Calculated properties

When MgCdGe2P4 (space group I-4, No. 82) (biaxially strained by +2.4% in the (001) plane, cell otherwise fixed) is calculated with PBEsol, the average distance from each atom to its closest neighbor is 2.418 Å, the shortest Mg nearest-neighbour distance is 2.574 Å and the distance from magnesium to the furthest atom in its first coordination sphere is 2.574 Å.

When MgSnN2 (space group I-42d) is calculated with PBEsol, the Debye temperature Θ_D from the average sound velocity is 471.4 K.

We ran SevenNet-l3i5+D3(BJ) (machine-learned potential) on Pb2SnTiO6 (space group P4mm, No. 99) and found that its formation energy per atom is -1.92 eV atom⁻¹.

We ran PBEsol on Mg3Zn4O7 (space group R3m) (R3m order with 29% unlike pairs) and found that its cell parameter a is 3.231 Å, its unit-cell edge length c is 55.12 Å, its crystal density is 4.462 g/cm^3 and its average distance from each atom to its closest neighbor is 1.972 Å.

When AuGaSe2 (space group P3m1, No. 156) is calculated with PBE, the mean density of states in a window of roughly ±0.2 eV centred on E_F is 0.245 states/eV per atom and the average Fermi velocity is 3.694 10⁵ m/s.

When Ba6VSiO10 (space group I-42m, No. 121) is calculated with PBEsol, the formation energy per atom is -2.83 eV atom⁻¹.

We ran r2SCAN on SrIn2As2 (space group P63/mmc, No. 194) (ε_[11-20] = -2.4%, uniaxial) (remark: without LO-TO splitting) and found that its highest-frequency Γ mode without LO–TO splitting is 213 cm-1.

When TaNbW2Se8 (space group Pmm2, No. 25) is calculated with r2SCAN+D3(BJ), the cell parameter a is 3.372 Å, the lattice constant b is 12.95 Å, the unit-cell edge length c is 5.858 Å, the crystal density is 8.267 g/cm^3, the average distance from each atom to its closest neighbor is 2.556 Å and the shortest Ta nearest-neighbour distance is 2.553 Å.

We ran LDA on Sn2GePb (space group P3m1, No. 156) (remark: doubtful: it includes the strain energy of another functional's geometry) and found that its formation energy per atom is 0.20 eV atom⁻¹.

When alpha-quartz silica (space group P3121, No. 152) ((0001) in-plane biaxial strain of -0.5%) is calculated with PBE (remark: without LO-TO splitting), the highest-frequency Γ mode without LO–TO splitting is 1127 cm-1. When unstrained SiO2 (P3221) is measured, the highest zone-centre phonon is 1157 cm⁻¹ (1.5 K, infrared reflectivity fit).

We ran PBEsol on aluminum nitride (AlN) (ε_[0001] = +2.4%, uniaxial) and found that its lowest zone-center optical phonon frequency (negative if imaginary) is 229.9 cm-1, its ε_∞ (isotropic average) is 4.606 and its n_avg (long-wavelength limit, mean over directions) is 2.146. In experiments on unstrained AlN (P63mc), the electronic permittivity is 4.6 and the refractive index is 2.15 (infrared).

When ordered Pt2Ge0.75Si0.25 (space group Pmm2, No. 25) is calculated with MACE-MPA-0 (machine-learned potential) (remark: doubtful: it relaxed to a cell whose proportions differ from the given one's by over 8%), the average volume per atom is 15.5 Å³/atom.

When TiTaCN (space group P4/mmm, No. 123) is calculated with PBE, the K_0 is 299 GPa.

We ran LDA on a sheet of Ti2SSe3 (+1.5% uniaxial strain in its plane, at right angles to a shortest lattice vector) and found that its lateral strain ε_lat (in-plane) is -0.264 %.

When manganese sulfide (MnS) (space group R-3m, No. 166) ((0001) in-plane biaxial strain of +3.6%) is calculated with PBEsol, the ε_⊥ (normal to the (0001) plane) is -3.293 %.

We ran PET-OMat-S (machine-learned potential) on Zr2IrRuNi2Si4 (space group C222, No. 21) and found that its lowest zone-center optical phonon frequency (negative if imaginary) is 81.57 cm-1.

We ran PBEsol on La3AlC (space group Pm-3m, No. 221) and found that its formation energy per atom is -0.17 eV atom⁻¹.

When wurtzite gallium phosphide (space group P63mc, No. 186) ((0001) in-plane biaxial strain of -0.75%) is calculated with PBEsol, the static relative permittivity is 12.2. Experimentally, unstrained GaP (zincblende, F-43m) has a static permittivity of 11.1 (298 K).

We ran PBE on ordered Cd0.5Zn0.5O (space group R3m, No. 160) ((10-10) in-plane biaxial strain of +1.5%) and found that its average volume per atom is 14.6 Å³/atom.

When PbSnS2 (space group R-3m, No. 166) is calculated with LDA, the formation energy per atom is -0.57 eV atom⁻¹.

We ran PBEsol on CaPb2 (space group P63/mmc, No. 194) and found that its average volume per atom is 30.8 Å³/atom.

When Si3C (space group R3m) (-3% uniaxial strain along [0001]) is calculated with PBEsol (remark: doubtful: the k-mesh, or the interpolation on it, may be too coarse), the average volume per atom is 14.3 Å³/atom.

We ran PBEsol on Hf3ZrC2N2 (space group Pm, No. 6) and found that its average volume per atom is 11.9 Å³/atom.

When In8Te3Se3S2 (space group P3m1, No. 156) is calculated with PET-OMat-S+D3(BJ) (machine-learned potential), the K_0 is 28 GPa.

We ran PET-MAD-S 1.6+D3(BJ) (machine-learned potential) on MoAsBr (space group R3m, No. 160) (at 1 gigapascals) and found that its average volume per atom is 20.2 Å³/atom.

We ran PBE on perovskite potassium zinc fluoride (ε_[001] = -2.25%, uniaxial) and found that its average electron effective mass is 0.44 m0.

When ordered Sc0.5Al0.5N (space group R-3m, No. 166) (ε_[11-20] = +2%, uniaxial) is calculated with PET-OMat-S (machine-learned potential), the lowest zone-center optical phonon frequency (negative if imaginary) is 193.7 cm-1.

When Hf2TiS3Se3 (space group P3m1, No. 156) ((0001) in-plane biaxial strain of -1.2%) is calculated with PET-OMAD-S+D3(BJ) (machine-learned potential), the energy relative to the unstrained structure is 2.529 meV per atom and the mean in-plane stress σ_∥ (positive = tensile) is -1.710 GPa.

We ran PBEsol on Ga2SbPAs2 (space group I-4m2, No. 119) (at the lattice parameters of Ga2AlPAs2) and found that its mean density of states in a window of roughly ±0.2 eV centred on E_F is 0.458 states/eV per atom.

We ran r2SCAN on Cd3MnTe4 (space group Pmm2, No. 25) ((001) in-plane biaxial strain of +3%) and found that its distance from tellurium to the furthest atom in its first coordination sphere is 2.862 Å and its ε_⊥ (normal to the (001) plane) is -4.216 %.

When a two-dimensional structure of SnSSe is calculated with LDA, the conduction band minimum below the vacuum level is 5.43 eV.

When CuZn3O4 (space group Amm2, No. 38) is calculated with MACE-MPA-0 (machine-learned potential), the formation energy per atom is -1.28 eV atom⁻¹.